Simulation summary

We ran PET-OMAD-S (machine-learned potential) on ReB2-type RuB2 [P63/mmc] and found that its atomic volume is 8.8 Å³/atom. Measurements on RuB2 (Pmmn) find a volume of 8.97 Å³/atom (diffraction). When Mg1 O6 Sn5 [Cm] (ε_[010] = +0.8%, uniaxial) is calculated with CHGNet 0.3.0 (machine-learned potential), the atomic volume is 19.9 Å³/atom. We ran PBEsol on BiGaO3 [R3c] and found that its atomic volume is 12.1 Å³/atom. When Mn2SbAs [P-6m2] is calculated with SevenNet-l3i5 (machine-learned potential), the atomic volume is 18.0 Å³/atom. We ran PET-OMat-S (machine-learned potential) on Nb4AlC3 MAX phase and found that its atomic volume is 13.2 Å³/atom. When Zr3NbN4 [Pm-3m] is calculated with PBE, the atomic volume is 11.8 Å³/atom. When Co1 Hg1 La3 Ni2 [Cmcm] is calculated with PBE, the atomic volume is 22.2 Å³/atom. When GeSb2Se4 [I-4m2] (at 0.5 GPa) is calculated with PBEsol, the atomic volume is 25.2 Å³/atom. When Sn3Ge7 [Cm] is calculated with optB88-vdW, the atomic volume is 27.9 Å³/atom. When Al1 C2 Ge1 Sc4 [P-6m2] (ε_[0001] = -3%, uniaxial) is calculated with PET-OMat-S (machine-learned potential), the atomic volume is 17.0 Å³/atom. When Cd1 Pb3 S1 Se3 [R3m] (-2% biaxial strain parallel to (0001)) is calculated with PET-OMAD-S (machine-learned potential), the atomic volume is 25.7 Å³/atom. When Ge1 Si1 [R-3m] (ε_[11-20] = +3%, uniaxial) is calculated with PBEsol, the atomic volume is 21.8 Å³/atom. When Al1 Cu1 Mo1 W1 [F-43m] is calculated with EAM (force field), the atomic volume is 15.7 Å³/atom. When Mn2 O6 Ti1 Zr1 [R3] (ε_[1-100] = +1%, uniaxial) is calculated with PET-OMat-S (machine-learned potential), the atomic volume is 12.0 Å³/atom. When Zr4CN3 [Pm-3m] (at 7.5 GPa) is calculated with PET-MAD-S 1.6 (machine-learned potential), the atomic volume is 12.0 Å³/atom. When Si2 Ta1 [I4/mmm] is calculated with PBEsol, the atomic volume is 14.4 Å³/atom. In experiments on Si2 Ta1 (P6422), the volume is 14.47 Å³/atom (diffraction).